| Formula | Symmetry | Case | Theory | Result | experimental value |
|---|---|---|---|---|---|
| InGaAlSb3 | Imm2 | - | PBEsol | volume per atom 31 Å³ per atom | - |
| double perovskite Cs2CuBiCl6 | Fm-3m | at 8 GPa | GLLB-SC | average electron effective mass 0.38 m₀ | - |
| hexagonal ReRu9 | P-6m2, No. 187 | +1% (0001) biaxial strain | MACE-MPA-0 (machine-learned potential) | elastic strain energy 6.189 meV per atom; average in-plane normal stress (+ tensile, − compressive) 6.921 GPa | - |
| rhombohedral BaSr2P2O8 | R-3m, No. 166 | - | HSE06@PBE | calculated electronic band gap 7.1 eV | - |
| wurtz-stannite AgCd2GaS4 | - | - | PBEsol | lattice parameter along the a axis 8.078 Å; unit-cell edge length b 6.893 Å; c lattice constant 6.584 Å; density 4.807 g/cm³; avg. NN distance rNN 2.379 Å | a = 8.139, b = 6.939, c = 6.601 Å (on the paper's own axes), density 4.726 g/cm³ (orthorhombic, X-ray density) |
| ScHfMo2Ga2 | Amm2 | -1.5% uniaxial strain along [010] | PBEsol | distance from Mo to its farthest first-shell neighbor 3.097 Å; average lateral strain 0.463 % | - |
| tetragonal ScSi2NbO8 | I-4m2, No. 119 | -3.6% equibiaxial strain in (110), other strain components zero | r2SCAN | avg. NN distance rNN 1.663 Å; shortest Sc–neighbor distance in the first coordination shell 2.045 Å; distance from Sc to its farthest first-shell neighbor 2.228 Å | - |
| AlB3Sb2P2 | Pmm2 | - | LDA | average DOS within approximately ±0.2 eV of the Fermi level 0.184 states/eV per atom | - |